| Crystal | Symmetry | expt. | Theory | Volume [Å³ per atom] |
|---|---|---|---|---|
| Rb2AgTaS4 | Fddd | volume 29.64 Å³/atom (diffraction) | HSE06 | 31.2 |
| La2PoTe | P4/mmm | - | TM | 34.4 |
| Ni2ZnSn3Pb | Cm | - | HISS | 19.7 |
| HfTa2Ge2 | P4/mbm | - | r²SCAN | 17.1 |
| BaLa2Cu | P-3m1 | - | HISS | 40.8 |
| LaRh4Hg | F-43m | - | PBEsol | 17.4 |
| ordered Ta0.5Nb0.5S2 | C2/m | - | rev-vdW-DF2 | 19.0 |
| In4Al2P3As3 | R3 | - | PET-OMAD-S (machine-learned potential) | 24.9 |
| rocksalt BaTe | - | volume 42.62 Å³/atom (diffraction) | HSE06 | 43.7 |
| Ti7FeCo5 | Cm | - | PBEsol | 12.9 |
| ordered Hg0.4Zn0.3Cd0.3S0.6Te0.4 | Cm | - | SevenNet-0 (machine-learned potential) | 28.3 |
| ordered Si0.5Ge0.25Sn0.25 | Fmm2 | - | r²SCAN | 25.4 |
| W2MoVO8 | Cmm2 | - | r²SCAN | 10.7 |
| TaP | I41md | - | PBEsol | 15.4 |
| Cu3AgHf2P4 | Cm | - | PBEsol | 15.6 |
| Co5Al6 | Immm | - | r²SCAN | 12.1 |